{"formula": "YSeI", "sg": "Pmmn", "xc": "DD-r2SCANH with spin-orbit coupling", "calculated E_gap [eV]": 3.4}
{"formula": "Mg2Li5N3", "sg": "R3m", "xc": "HSE", "calculated E_gap [eV]": 2.1}
{"formula": "chalcopyrite silver indium selenide", "xc": "HSE", "calculated E_gap [eV]": 0.9, "experiment": "band gap 1.23 eV (chalcopyrite, 100 K, optical absorption)"}
{"formula": "Ni2La2I", "sg": "C2/m", "xc": "r²SCAN", "calculated E_gap [eV]": 0.0}
{"formula": "scheelite-type barium tungstate", "xc": "HSE", "calculated E_gap [eV]": 6.3}
{"formula": "ZnSnS2", "sg": "Pnma", "xc": "HSE", "calculated E_gap [eV]": 2.2}
{"formula": "gallium(III) sulfide (Ga2S3)", "sg": "C2/c", "xc": "HSE", "calculated E_gap [eV]": 3.2, "experiment": "Ga2S3 (α, monoclinic, Cc): optical gap 3.44 eV"}
{"formula": "Sr2Li3Cl7", "sg": "C2/m", "xc": "GGA-PBEsol", "calculated E_gap [eV]": 5.0}
{"formula": "MoScGeH", "sg": "I4/mmm", "xc": "GGA-PBEsol", "calculated E_gap [eV]": 0.0}
{"formula": "SrNI", "sg": "C2/m", "xc": "r²SCAN", "calculated E_gap [eV]": 0.0}
{"formula": "BiBr3", "sg": "P63/m", "xc": "HSE06+D3", "calculated E_gap [eV]": 3.2}
{"formula": "Lu2Pd2Pb", "sg": "P4/mbm", "xc": "r2SCAN+rVV10", "calculated E_gap [eV]": 0.0}
{"formula": "Ruddlesden–Popper TiLaLiO4", "xc": "r²SCAN", "calculated E_gap [eV]": 2.8}
{"formula": "AuLiAs2I8", "sg": "P2", "xc": "HSE", "calculated E_gap [eV]": 2.5}
{"formula": "GaLaSiO", "sg": "P4/nmm", "xc": "GGA-PBEsol", "calculated E_gap [eV]": 0.0}
{"formula": "Li2SiS3", "sg": "Cmc21", "xc": "HSE", "calculated E_gap [eV]": 4.1}
{"formula": "cadmium gallate spinel", "xc": "r²SCAN", "calculated E_gap [eV]": 2.4, "experiment": "band gap 3.5 eV (powder, diffuse reflectance)"}
{"formula": "ScNaI2Cl6", "sg": "C2/m", "xc": "HSE", "calculated E_gap [eV]": 2.5}
{"formula": "cadmium metaarsenate (CdAs2O6)", "sg": "P-31m", "xc": "r²SCAN", "calculated E_gap [eV]": 3.0}
{"formula": "AgCsIBr", "sg": "Cmcm", "xc": "HSE", "calculated E_gap [eV]": 3.5}
{"formula": "In2Ca3As4", "sg": "Pnnm", "xc": "G0W0 with spin-orbit coupling", "calculated E_gap [eV]": 1.0}
{"formula": "mercuric iodate (Hg(IO3)2)", "sg": "P21/c", "xc": "r2SCAN+D4", "calculated E_gap [eV]": 2.2}
{"formula": "CsRbPb2F6", "sg": "Amm2", "xc": "HSE", "calculated E_gap [eV]": 4.6}
{"formula": "SnSrS2", "sg": "Pm", "xc": "HSE", "calculated E_gap [eV]": 0.4}